Calculated properties

According to TPSS, LaTiTaO6 [Pna21] has a computed E_g (direct) of 3.242 eV.

Measurements on ZnSe (P63mc) find a volume of 22.39 Å³/atom (diffraction). At the PW91 level, wurtzite ZnSe [P63mc] shows a cell volume per atom of 23.6 Å³ per atom.